Calculated properties

DFT-PBE run on CsCoHfI7 in R3m finished: largest atomic magnetic moment = 2.23 μB, magnetisation μ_0M = 0.00 T, energy by which FM order is favored over the best competing order = -11 meV per magnetic atom
DFT-r2SCAN run on TmMg5Tl3 in I4mm (remark: 4f moments left out) finished: largest atomic magnetic moment = 0.16 μB, magnetisation μ_0M = 0.02 T, magnitude of the spin polarization at the Fermi level = 2 %, energy by which FM order is favored over the best competing order = 11 meV per magnetic atom
r2SCAN+U run on rhombohedral CoCuO3 in R-3, no. 148 finished: largest atomic magnetic moment = 0.92 μB, magnetisation μ_0M = 0.00 T, energy by which FM order is favored over the best competing order = -44 meV per magnetic atom
r2SCAN+rVV10 run on La2UC2 in P-3m1 finished: largest atomic magnetic moment = 0.54 μB, magnetisation μ_0M = 0.00 T, magnitude of the spin polarization at the Fermi level = 0.0 %, energy by which FM order is favored over the best competing order = -8 meV per magnetic atom
DFT-r2SCAN run on orthorhombic EuLiO2 in Pnma, no. 62 finished: largest atomic magnetic moment = 5.94 μB, magnetisation μ_0M = 1.33 T, energy by which FM order is favored over the best competing order = 6 meV per magnetic atom
DFT-r2SCAN run on Cu5Mn4F18 in C2 finished: largest atomic magnetic moment = 4.09 μB, magnetisation μ_0M = 0.55 T, energy by which FM order is favored over the best competing order = -33 meV per magnetic atom
DFT-r2SCAN run on tetragonal Mn3Li2O4 in P-4, no. 81 finished: largest atomic magnetic moment = 4.05 μB, magnetisation μ_0M = 0.00 T, energy by which FM order is favored over the best competing order = -216 meV per magnetic atom
DFT-r2SCAN run on rhombohedral Ag7MnO2 in R-3m, no. 166 finished: largest atomic magnetic moment = 2.92 μB, magnetisation μ_0M = 0.00 T, magnitude of the spin polarization at the Fermi level = 0.0 %, energy by which FM order is favored over the best competing order = -46 meV per magnetic atom
DFT-PBE run on monoclinic Ta4Ba2O11 in Pm, no. 6 finished: largest atomic magnetic moment = 0.31 μB, magnetisation μ_0M = 0.00 T, magnitude of the spin polarization at the Fermi level = 0.0 %, energy by which FM order is favored over the best competing order = -12 meV per magnetic atom
r2SCAN+U run on A-site-ordered perovskite Fe4Cu3CeO12 finished: largest atomic magnetic moment = 3.89 μB, magnetisation μ_0M = 0.00 T, magnitude of the spin polarization at the Fermi level = 0.0 %, energy by which FM order is favored over the best competing order = -121 meV per magnetic atom
DFT-r2SCAN run on CsFe(CO3)2 in R-3 finished: largest atomic magnetic moment = 3.96 μB, magnetisation μ_0M = 0.00 T, energy by which FM order is favored over the best competing order = -31.1 meV per magnetic atom
DFT-r2SCAN run on trigonal Mn3SrO6 in P-31m, no. 162 (remark: the magnetic order is undecided) finished: largest atomic magnetic moment = 3.81 μB, magnetisation μ_0M = 0.00 T, energy by which FM order is favored over the best competing order = -110.1 meV per magnetic atom
r2SCAN+U run on orthorhombic NiAgF3 in Pnma, no. 62 finished: largest atomic magnetic moment = 1.74 μB, magnetisation μ_0M = 0.00 T, energy by which FM order is favored over the best competing order = -51 meV per magnetic atom
DFT-r2SCAN run on tetragonal GaNi2OF5 in I4_1md, no. 109 finished: largest atomic magnetic moment = 1.71 μB, magnetisation μ_0M = 0.00 T, energy by which FM order is favored over the best competing order = -20 meV per magnetic atom
r2SCAN+U+rVV10 run on tetragonal PtCoRb2Cl6 in P4/mmm, no. 123 finished: largest atomic magnetic moment = 2.60 μB, magnetisation μ_0M = 0.00 T, energy by which FM order is favored over the best competing order = -53 meV per magnetic atom
r2SCAN+U run on LiNi2MnO4 in I4/mcm finished: largest atomic magnetic moment = 3.54 μB, magnetisation μ_0M = 0.66 T, magnitude of the spin polarization at the Fermi level = 77 %, energy by which FM order is favored over the best competing order = -68 meV per magnetic atom
r2SCAN+rVV10 run on monoclinic Mn2AgSe3 in Cc, no. 9 finished: largest atomic magnetic moment = 4.13 μB, magnetisation μ_0M = 0.71 T, magnitude of the spin polarization at the Fermi level = 100 %, energy by which FM order is favored over the best competing order = 34 meV per magnetic atom
r2SCAN+U run on triclinic V7O8 in P-1, no. 2 finished: largest atomic magnetic moment = 2.13 μB, magnetisation μ_0M = 0.00 T, energy by which FM order is favored over the best competing order = -220.7 meV per magnetic atom
DFT-r2SCAN run on trigonal UCu3LiO8 in P3m1, no. 156 finished: largest atomic magnetic moment = 0.97 μB, magnetisation μ_0M = 0.00 T, magnitude of the spin polarization at the Fermi level = 0.0 %, energy by which FM order is favored over the best competing order = -11 meV per magnetic atom
r2SCAN+U run on monoclinic CuCrO5As in C2/c, no. 15 finished: largest atomic magnetic moment = 2.43 μB, magnetisation μ_0M = 0.26 T, energy by which FM order is favored over the best competing order = -28 meV per magnetic atom
r2SCAN+U run on La2NiRhO6 in P21/c finished: largest atomic magnetic moment = 1.65 μB, magnetisation μ_0M = 0.00 T, energy by which FM order is favored over the best competing order = -3 meV per magnetic atom
DFT-r2SCAN run on tetragonal FeNiRbF7 in P4mm, no. 99 finished: largest atomic magnetic moment = 3.87 μB, magnetisation μ_0M = 0.00 T, energy by which FM order is favored over the best competing order = -53 meV per magnetic atom
DFT-r2SCAN run on orthorhombic Co2Fe5P in Cmcm, no. 63 finished: largest atomic magnetic moment = 2.91 μB, magnetisation μ_0M = 2.11 T, magnitude of the spin polarization at the Fermi level = 42 %, energy by which FM order is favored over the best competing order = 132 meV per magnetic atom
r2SCAN+U run on CaFeO3 in R-3c finished: largest atomic magnetic moment = 3.48 μB, magnetisation μ_0M = 0.87 T, magnitude of the spin polarization at the Fermi level = 100 %, energy by which FM order is favored over the best competing order = 10.6 meV per magnetic atom [experimental value: CaFeO3 (Pnma): ordered moment = 3.5 μB (for Fe, the larger of two Fe moments, in a spiral model, at 15 K, by neutron diffraction, on a powder)]
r2SCAN+rVV10 run on GdCl2 in P-3m1 finished: largest atomic magnetic moment = 7.30 μB, magnetisation μ_0M = 0.00 T, energy by which FM order is favored over the best competing order = 0.0 meV per magnetic atom
r2SCAN+U run on monoclinic NiCs3SiO5 in P2_1, no. 4 finished: largest atomic magnetic moment = 0.95 μB, magnetisation μ_0M = 0.00 T, energy by which FM order is favored over the best competing order = -3.3 meV per magnetic atom
DFT-PBE run on trigonal MnCrAs2 in P-3m1, no. 164 finished: largest atomic magnetic moment = 2.76 μB, magnetisation μ_0M = 0.95 T, magnitude of the spin polarization at the Fermi level = 18 %, energy by which FM order is favored over the best competing order = 17 meV per magnetic atom
r2SCAN+rVV10 run on monoclinic GdRbSiS4 in P2_1, no. 4 (remark: the magnetic order is undecided) finished: largest atomic magnetic moment = 6.98 μB, magnetisation μ_0M = 0.00 T, energy by which FM order is favored over the best competing order = 0.0 meV per magnetic atom
DFT-r2SCAN run on monoclinic CuAsF5 in P2_1, no. 4 finished: largest atomic magnetic moment = 0.73 μB, magnetisation μ_0M = 0.00 T, energy by which FM order is favored over the best competing order = -33 meV per magnetic atom
DFT-PBE run on Cs2Mn3Se4 in Ibam finished: largest atomic magnetic moment = 3.97 μB, magnetisation μ_0M = 0.00 T, energy by which FM order is favored over the best competing order = -372 meV per magnetic atom
DFT-r2SCAN run on IrFeCa2O6 double perovskite finished: largest atomic magnetic moment = 3.46 μB, magnetisation μ_0M = 0.00 T, magnitude of the spin polarization at the Fermi level = 0.0 %, energy by which FM order is favored over the best competing order = -21.7 meV per magnetic atom
DFT-r2SCAN run on cubic Be2Mn in Fd-3m, no. 227 finished: largest atomic magnetic moment = 3.08 μB, magnetisation μ_0M = 0.00 T, magnitude of the spin polarization at the Fermi level = 0.0 %, energy by which FM order is favored over the best competing order = -206 meV per magnetic atom